Simulation summary

| Crystal | Space group | System | Theory | Remark | Result | experiment |
|---|---|---|---|---|---|---|
| trigonal ScInGa2O6 | P-3m1, No. 164 | +4.5% shear, axes [0001] and [1-100] | DFT-PBE | - | hole mass (harmonic mean over directions) 1.838 m_e; energy relative to the unstrained cell 6.959 meV/atom; shear stress 4.230 GPa | - |
| rhombohedral CsHgAs3O6 | R3, No. 146 | (0001) in-plane biaxial strain of -1% | DFT-PBEsol | - | hole mass (harmonic mean over directions) 0.926 m_e; energy relative to the unstrained cell 0.916 meV/atom; mean in-plane stress, positive in tension -0.527 GPa | - |
| rhombohedral Mg2TiGeO6 | R3, No. 146 | [0001] axis strained uniaxially by +0.5% | DFT (LDA) | - | hole mass (harmonic mean over directions) 1.524 m_e; energy relative to the unstrained cell 0.132 meV/atom; uniaxial stress, positive in tension 1.251 GPa | - |
| AuAlAsI | R3m | - | SCAN | - | hole mass (harmonic mean over directions) 0.297 m_e | - |
| magnesium metagermanate ilmenite | - | - | DFT-r2SCAN | doubtful | hole mass (harmonic mean over directions) 1.966 m_e | - |
| hexagonal Mg2Ge3O8 | P6_3mc, No. 186 | - | DFT-PBE | doubtful | hole mass (harmonic mean over directions) 3.795 m_e | - |
| monoclinic Sc2GeSiO7 | Cm, No. 8 | same cell size and shape as In2GeSiO7 | DFT (LDA) | doubtful | hole mass (harmonic mean over directions) 2.896 m_e | - |
| tetragonal MgLaLuO4 | I4mm, No. 107 | - | DFT (LDA) | doubtful | hole mass (harmonic mean over directions) 1.955 m_e | - |
| monoclinic tungsten trioxide | P2_1/c, No. 14 | - | DFT-PBE | doubtful | hole mass (harmonic mean over directions) 1.645 m_e | - |
| tetragonal lithium hydroxide | P4/nmm, No. 129 | - | DFT (LDA) | - | hole mass (harmonic mean over directions) 1.667 m_e | - |
| orthorhombic PbAs2S4 | Pnma, No. 62 | P = 4 GPa | DFT-PBE | - | hole mass (harmonic mean over directions) 0.637 m_e | - |
| rhombohedral ordered Mg0.2Cd0.4Zn0.4S | R3m, No. 160 | P = 4 GPa | DFT-PBE | - | hole mass (harmonic mean over directions) 0.482 m_e | - |
| tetragonal yttrium niobate | P-4m2, No. 115 | - | DFT (LDA) | - | hole mass (harmonic mean over directions) 1.441 m_e | - |
| orthorhombic HfGeSi2O8 | Pmmm, No. 47 | - | SCAN | - | hole mass (harmonic mean over directions) 1.696 m_e | - |
| trigonal MgCdZnSe3 | P3m1, No. 156 | - | MS2 | - | hole mass (harmonic mean over directions) 0.355 m_e | - |
| tetragonal ordered Ga0.125Al0.875N | P4/mmm, No. 123 | - | DFT-PBEsol | doubtful | hole mass (harmonic mean over directions) 0.592 m_e | - |
| In2GaAlO6 | Cm | - | DFT-PBEsol | doubtful | hole mass (harmonic mean over directions) 2.086 m_e | - |
| antimony selenide | - | 2D sheet, uniaxial ε = +1% along the shortest lattice translation | DFT-PBEsol | - | hole mass (harmonic mean over directions) 0.841 m_e; energy relative to the unstrained cell 0.535 meV/atom; uniaxial stress, positive in tension 0.455 N/m | - |
| HfZrS2Se2 | P3m1 | +1.2% biaxial strain in the (0001) plane | LDA+SOC | doubtful: the gap is so narrow that the bands may be inverted | hole mass (harmonic mean over directions) 0.401 m_e | - |
| monoclinic ordered ThNBr0.5Cl0.5 | P2_1/m, No. 11 | (001) in-plane biaxial strain of -1.5% | r2SCAN+rVV10 | doubtful | hole mass (harmonic mean over directions) 1.150 m_e | - |
| ScInN2 | P3m1 | - | DFT-PBE | doubtful | hole mass (harmonic mean over directions) 0.577 m_e | - |
| orthorhombic AgCdVO4 | Pnma, No. 62 | [001] axis strained uniaxially by -2.4% | LAK | - | hole mass (harmonic mean over directions) 2.052 m_e | - |
| MnAl2Te4 | Fmm2 | -0.8% biaxial strain in the (001) plane | DFT-PBE | doubtful | hole mass (harmonic mean over directions) 0.352 m_e | - |
| tetragonal CdSc2Te4 | I-4, No. 82 | [001] axis strained uniaxially by -1.5% | DFT-PBE | doubtful | hole mass (harmonic mean over directions) 2.653 m_e | - |
| monoclinic ordered Sc0.5Ga0.125Al0.375N | Pm, No. 6 | [100] axis strained uniaxially by +2% | mBJ | - | hole mass (harmonic mean over directions) 0.447 m_e | - |
| rhombohedral ordered Ge0.1Si0.9 | R3m, No. 160 | ε = +2% along [1-100], all other strain components zero | GFN1-xTB (tight binding) | - | hole mass (harmonic mean over directions) 0.297 m_e | - |
| alpha-sodium carbonate | - | (0001) in-plane biaxial strain of +3% | DFT-PBE | doubtful | hole mass (harmonic mean over directions) 2.326 m_e | - |
| monoclinic ordered In0.5Ga0.5AlO3 | Cm, No. 8 | - | DFT-PBE | doubtful | hole mass (harmonic mean over directions) 1.316 m_e | - |
| Al4As3P | P3m1 | - | DFT-PBEsol | - | hole mass (harmonic mean over directions) 0.308 m_e; shear modulus (Hill average) 39.39 GPa; Young's modulus (Hill average) 100.7 GPa; elastic constant C11 134.0 GPa; elastic constant C12 53.06 GPa | - |
| rhombohedral bismuth ferrite | - | biaxially strained by -2.25% in the (0001) plane, cell otherwise fixed | DFT-PBE | - | hole mass (harmonic mean over directions) 2.540 m_e; largest spin moment on one atom 3.655 μB; energy relative to the unstrained cell 14.30 meV/atom; mean in-plane stress, positive in tension -7.996 GPa | unstrained BiFeO3 (rhombohedrally distorted perovskite, R3c): ordered moment = 4.11 μB (single crystal, for Fe) |
| cubic ordered Al0.25Ga0.75P | P-43m, No. 215 | - | DFT (LDA) | - | hole mass (harmonic mean over directions) 0.244 m_e | - |
| monoclinic ZrGeSi2O8 | C2, No. 5 | - | DFT-PBEsol | doubtful | hole mass (harmonic mean over directions) 3.121 m_e | - |